With r2SCAN, we obtain for Au1 Ga1 Sn1 (space group P-6m2, #187) a cell volume per atom of 21 A^3/atom.

With r²SCAN+U, we obtain for Al1 Mn1 O5 Sm1 (space group Pbam, #55) a cell volume per atom of 11 A^3/atom.

With r2SCAN, we obtain for B1 Hf3 N2 (space group Cmcm, #63) a cell volume per atom of 12 A^3/atom.

With r2SCAN, we obtain for Ag2 Mg1 Se4 Si1 (space group Pc, #7) a cell volume per atom of 25 A^3/atom.

Calculations on B-niobium(V) oxide (space group C2/c, #15) (NSP calculation) with r2SCAN yield a cell volume per atom of 12 A^3/atom. Measurements on Nb2O5 (C2/c) find a volume of 11.91 Å³/atom (diffraction).

Calculations on O6 Pb1 Sr1 Ti2 (space group P4/mmm, #123) with r2SCAN yield a cell volume per atom of 12 A^3/atom.

With r2SCAN, we obtain for Nb4 Ni1 Si1 (space group P4/mcc, #124) a cell volume per atom of 16 A^3/atom.

With r²SCANh, we obtain for Al1 Sb1 Te1 Zn1 (space group Pmn2_1, #31) a cell volume per atom of 29 A^3/atom.

Calculations on O4 Sn2 Ti1 (space group P4_2/mbc, #135) with r2SCAN yield a cell volume per atom of 15 A^3/atom.

Calculations on Rh3 Te8 (space group R-3, #148) with r2SCAN yield a cell volume per atom of 25 A^3/atom.

With rev-vdW-DF2, we obtain for Bi2 Se4 Sr1 (space group R-3m, #166) a cell volume per atom of 30 A^3/atom.

With r²SCAN+rVV10, we obtain for Ag1 Pt4 Y1 (space group F-43m, #216) a cell volume per atom of 18 A^3/atom.

With r²SCAN+rVV10, we obtain for SnSb3 (space group R-3m) a cell volume per atom of 30 A^3/atom.

With r2SCAN, we obtain for Bi2 O6 Sr1 (space group P-31m, #162) a cell volume per atom of 16 A^3/atom. In experiments on it, the volume is 15.77 Å³/atom (diffraction).

With r2SCAN, we obtain for Ge1 Ru1 Sm1 (space group P4/nmm, #129) a cell volume per atom of 21 A^3/atom. In experiments on Ge1 Ru1 Sm1 (Pnma), the volume is 19.11 Å³/atom (diffraction).

Calculations on Bi1 S6 Y3 (space group P2_1/m, #11) with r²SCAN+rVV10 yield a cell volume per atom of 24 A^3/atom.

Calculations on rubidium tetracyanoplatinate(II) (space group Imma, #74) with r2SCAN yield a cell volume per atom of 21 A^3/atom. In the lab, Rb2Pt(CN)4 (Imma) shows a volume of 21.08 Å³/atom (diffraction).

Calculations on S4 Si1 Sr2 (space group P2_1/m, #11) with r²SCANh yield a cell volume per atom of 25 A^3/atom.

With r2SCAN, we obtain for Ga1 N1 O1 Zn1 (space group Pmc2_1, #26) a cell volume per atom of 12 A^3/atom.

With r2SCAN, we obtain for Lu3 Th1 (space group P6_3/mmc, #194) a cell volume per atom of 30 A^3/atom.

Calculations on Pd1 Pt1 Te1 (space group P2_1/m, #11) (NSP calculation) with r²SCAN+rVV10 yield a cell volume per atom of 20 A^3/atom.

Calculations on Mg1 S4 Zn3 (space group I-42m, #121) with HSE06 yield a cell volume per atom of 21 A^3/atom.

With PBEsol, we obtain for niobium monosulfide (space group P-6m2, #187) a cell volume per atom of 15 A^3/atom. Experiment gives NbS (P-6m2) a volume of 15.55 Å³/atom (diffraction).

With HSE06, we obtain for Ba2W2N5 (space group C2/m) a cell volume per atom of 17 A^3/atom.

Calculations on Co2 In4 Mn1 (space group P4/mmm, #123) with r2SCAN yield a cell volume per atom of 18 A^3/atom.

Calculations on rutile-type vanadium(II) fluoride with r2SCAN yield a cell volume per atom of 12 A^3/atom. In the lab, VF2 (P42/mnm) shows a volume of 12.44 Å³/atom (diffraction).

Calculations on HoPtSi (space group Pnma) with r2SCAN yield a cell volume per atom of 18 A^3/atom.

Calculations on Ca1 O4 Sr3 (space group Pm-3m, #221) with r2SCAN yield a cell volume per atom of 16 A^3/atom.

Calculations on Ba2MgSi2O7 (space group C2/c) with r²SCAN+rVV10 yield a cell volume per atom of 15 A^3/atom.

With r²SCAN+rVV10, we obtain for zincblende cadmium selenide a cell volume per atom of 28 A^3/atom. In experiments on CdSe (P63mc), the volume is 28.05 Å³/atom (diffraction).

Calculations on Bi2 La5 Sn2 (space group Cmce, #64) with PBEsol yield a cell volume per atom of 33 A^3/atom.

With r²SCAN+rVV10, we obtain for Hg1 O1 Zr3 (space group Pm-3m, #221) a cell volume per atom of 18 A^3/atom.